DD-r²SCANH with spin-orbit coupling predicts that ordered Mg₀.₅Zn₀.₅BeSe₂ (I4̄) has a bandgap difference (lowest direct − fundamental, DD-r2SCANH) of 0.00 eV.

r2SCAN predicts that Gd3FeAl5 (P-3m1) has a maximum magnetic moment on an individual atom of 7.38 μB, a magnetisation μ0M of 1.31 T, an abs(P(EF)) of 24 % and a magnetic energy difference ΔE = E_other − EFM (lowest-energy other order) of -44 meV per magnetic atom.

HSE06 gives CaZnOS (P63mc) a calculated direct gap Eg^dir of 3.96 eV, a density ρ of 3.65 g/cm³ and an energy above the convex hull of competing phases of 3 meV/atom. In the lab, it shows a band gap of 3.7 eV (experimental value quoted from Sambrook et al. 2007) and a density of 3.66 g/cm³ (hexagonal, calculated from lattice parameters).

r²SCAN+U gives Fr₂NaMnO₄ (P2₁/m) a calculated bandgap of 2.13 eV.

r²SCAN+rVV10 predicts that Na4Ti11O24 (P21/m) has a density ρ of 3.38 g/cm³, an energy above the convex hull of competing phases of 41 meV/atom and an E_coh of 6.41 eV per atom.

r2SCAN gives NaFeCuAs₂ (I4̄m2) a V/N of 18.5 Å³ per atom.

r2SCAN gives RuP₃ (P1̄) a density ρ of 5.19 g/cm³, an energy above the convex hull of competing phases of 169 meV/atom and an E_coh of 4.55 eV per atom.

r²SCAN+U predicts that Li₃Cr₃VO₈ (C2/m) has a density ρ of 4.21 g/cm³ and an energy above the convex hull of competing phases of 48 meV/atom.

PBEsol+DMFT at 600 K with a fixed double counting gives GdMnC₂ (Amm2) (double counting: fixed, kelvin: 600) a smaller of the magnetic-ion shares of the valence and conduction band edge states in DMFT, taken as 0 when no gap exists or a wide band sets it of 0.0 %.

r2SCAN predicts that Sr₂GdInTe₄ (I4/mmm) has a maximum magnetic moment on an individual atom of 7.06 μB, a magnetisation μ0M of 0.00 T and a magnetic energy difference ΔE = E_other − EFM (lowest-energy other order) of -8 meV per magnetic atom.

r²SCAN+rVV10 predicts that CdZn2Se3 (Cmc21) has a calculated direct gap Eg^dir of 1.58 eV.

r2SCAN predicts that α-quartz SiO2 (P3121) has a V/N of 12.6 Å³ per atom. When it is measured, the volume is 12.58 Å³/atom (diffraction).

PBE gives K₂PtP₂ (Cmcm) a formation energy per atom of -0.35 eV per atom.

an optimally tuned hybrid (PBE-based, with a spin-orbit correction) gives wurtzite ZnS (P63mc) a calculated lowest direct band gap minus fundamental band gap from the optimally tuned hybrid of 0.00 eV.

HSE06 predicts that Cs₄InSbCl₁₂ (P4/mmm) has a calculated direct gap Eg^dir of 2.13 eV.

r2SCAN predicts that Mn₂Zn₂N (P4/mmm) has a magnetic moment of 0.00 μB per atom.

r²SCAN+U predicts that MgMnO₂ (C2/m) has a formation energy per atom of -2.49 eV per atom.

r2SCAN gives Na3Mn2O4 (C2) a V/N of 12.6 Å³ per atom.

r2SCAN gives Li₂RuNbO₆ (R3) a density ρ of 4.96 g/cm³, an energy above the convex hull of competing phases of 23 meV/atom and an E_coh of 5.40 eV per atom.

PBE gives MnFe₆Ge₆ (P6/mmm) a maximum magnetic moment on an individual atom of 3.62 μB, a magnetisation μ0M of 0.00 T, an abs(P(EF)) of 0.0 % and a magnetic energy difference ΔE = E_other − EFM (lowest-energy other order) of -9 meV per magnetic atom.

PBEsol gives Li₇Ti₂Ag₆ (I4/mmm) a magnetic moment of 0.00 μB per atom.

PBE predicts that KPrTe4 (P4/nbm) (remark: 4f moments left out) has a magnetic moment of 0.00 μB per atom.

r2SCAN predicts that TiMnRh₂ (P4/mmm) has a V/N of 14.5 Å³ per atom.

r2SCAN predicts that CaCu₂H₂ (P6/mmm) has a V/N of 11.6 Å³ per atom.

r2SCAN gives ScVRe (Cmcm) a bulk modulus K of 153 GPa.

r2SCAN predicts that NaLiB₂O₃F₂ (R32) has a formation energy per atom of -2.69 eV per atom.

spin-polarised G₀W₀@HSE06 gives LaYMn₂O₆ (R3) (start: HSE06) an energy of the lowest unoccupied d state relative to the CBM (G0W0 on HSE06) of 0.00 eV.

r2SCAN gives Gd₂Au₂In (P4/mbm) a density ρ of 11.39 g/cm³, an energy above the convex hull of competing phases of -11 meV/atom, an E_coh of 4.31 eV per atom and a D(EF) of 0.51 per eV per atom.

a study of an altermagnet's splitting in HSE06 (with r²SCAN+rVV10's k-mesh correction) predicts that K3TaMn2As4 (Cm) has a mean AM spin splitting at the HSE06 level of 0.374 eV.

r2SCAN predicts that Na₂CuO₂ (Immm) has a V/N of 12.9 Å³ per atom.

r2SCAN predicts that Ti₅SiAs₂ (Amm2) has a magnetic moment of 0.00 μB per atom.

r2SCAN gives KNbO₃ (potassium niobium oxide) (R3̄) a formation energy per atom of -2.75 eV per atom. Experiment gives KNbO3 (orthorhombic perovskite, Amm2) a formation enthalpy of -2.769 eV/atom (powder, 298 K, oxide melt solution calorimetry with thermochemical cycle).